{"compound": "NaPuWO8S", "space_group": "I-4, No. 82", "method": "r²SCAN", "volume [Å³/atom]": 12.8}
{"compound": "PuOs2", "space_group": "P63/mmc", "lab value": "PuOs2 (Fd-3m): volume = 17.79 Å³/atom (diffraction)", "method": "r²SCAN", "volume [Å³/atom]": 18.0}
{"compound": "Ir2Fe", "space_group": "I4/mmm, No. 139", "method": "r²SCAN", "volume [Å³/atom]": 13.5}
{"compound": "Pu3ThCe2P6", "space_group": "C2/m, No. 12", "method": "r²SCAN", "volume [Å³/atom]": 24.5}
{"compound": "Bi2Sn2Ba", "space_group": "I4/mmm, No. 139", "method": "r2SCAN+rVV10", "volume [Å³/atom]": 34.9}
{"compound": "Cs2AgBr2F2", "space_group": "Cmce", "method": "r2SCAN+rVV10", "volume [Å³/atom]": 28.2}
{"compound": "Na6H5Cl", "space_group": "C2/m", "method": "r²SCAN", "volume [Å³/atom]": 15.6}
{"compound": "NpZnPb2O6", "space_group": "P21/c, No. 14", "method": "r2SCAN+U", "volume [Å³/atom]": 14.0}
{"compound": "TiMnNa2F8", "space_group": "Cmmm, No. 65", "method": "r2SCAN+U", "volume [Å³/atom]": 13.5}
{"compound": "Ga4InPt3Ca2", "space_group": "P-4m2, No. 115", "method": "r²SCAN", "volume [Å³/atom]": 19.6}
{"compound": "Al4MnLa", "space_group": "Pmma, No. 51", "method": "r²SCAN", "volume [Å³/atom]": 18.9}
{"compound": "Zr6AuBi", "space_group": "I4/mmm", "method": "r²SCAN", "volume [Å³/atom]": 22.5}
{"compound": "Rh2O3", "space_group": "Pbca", "method": "r²SCAN", "volume [Å³/atom]": 10.4}
{"compound": "FeSrK2O4", "space_group": "I-4, No. 82", "method": "r2SCAN+U", "volume [Å³/atom]": 17.2}
{"compound": "SnGaZr4C2", "space_group": "P-6m2, No. 187", "method": "r²SCAN", "volume [Å³/atom]": 17.5}
{"compound": "FePbLi4O6", "space_group": "C2, No. 5", "method": "r2SCAN+U", "volume [Å³/atom]": 9.8}